Computed values

Hf2S6Zr (Cm), uniaxially strained by +2% along [100]
functional: PBEsol
cell volume per atom: 21.9 A^3/atom

HgS4Zn3 (R3m)
functional: Stillinger-Weber (force field)
cell volume per atom: 21.1 A^3/atom

Hg2STe3Zn2 (Pm)
functional: PET-OMat-S (machine-learned potential)
cell volume per atom: 30.6 A^3/atom

S6Se2SnW3 (P3m1)
functional: rVV10
cell volume per atom: 20.3 A^3/atom

AgBiLi2S4 (I-42m)
functional: PBEsol
cell volume per atom: 22.4 A^3/atom

BaPb2Te3 (P-3m1)
functional: PET-OMAD-S (machine-learned potential)
cell volume per atom: 36.3 A^3/atom

CdO3Zn2 (Immm)
functional: MACE-MPA-0 (machine-learned potential)
cell volume per atom: 11.3 A^3/atom

CdCu2S2SnTe2 (Fmm2)
functional: PET-OMat-S (machine-learned potential)
cell volume per atom: 26.1 A^3/atom

IO6ScSn (P312)
functional: MS1
cell volume per atom: 14.4 A^3/atom

HfSc3Zn4 (P4/mmm)
functional: WC
cell volume per atom: 17.8 A^3/atom

La2CuGa (Pmm2)
functional: PBEsol
cell volume per atom: 23.2 A^3/atom

Ag2GaInSr (Imm2)
functional: r2SCAN
cell volume per atom: 23.6 A^3/atom

ZnAl4Sb4S (R3m)
functional: PET-OMat-S (machine-learned potential)
cell volume per atom: 28.4 A^3/atom

LaZnAsO (R-3m)
functional: PBEsol
cell volume per atom: 18.9 A^3/atom

BiNaSeTe (R3m)
functional: r2SCAN
cell volume per atom: 29.8 A^3/atom

CTaZr3 (Pm-3m)
functional: TM
cell volume per atom: 18.6 A^3/atom

α-boron
functional: PET-OMAD-S (machine-learned potential)
cell volume per atom: 7.2 A^3/atom
measured: volume 7.32 Å³/atom (diffraction)

Pt2SSe5Ta (P3m1), under 2 GPa
functional: HSE06+D3(BJ)
cell volume per atom: 19.0 A^3/atom

NbP2Zr (R3m)
functional: MACE-MPA-0 (machine-learned potential)
cell volume per atom: 17.0 A^3/atom

AlGa4P6Y (P3m1)
functional: LDA
cell volume per atom: 21.2 A^3/atom

BaNiF6 (R-3m), +2% uniaxial strain along [1-100]
functional: r2SCAN
cell volume per atom: 13.6 A^3/atom

CdCs2La2Te6Zn (Amm2)
functional: r2SCAN
cell volume per atom: 40.4 A^3/atom

Hf4InRh (P4/mmm)
functional: HSE06
cell volume per atom: 20.5 A^3/atom

Ag2CaIn (Fm-3m)
functional: HSE06
cell volume per atom: 22.0 A^3/atom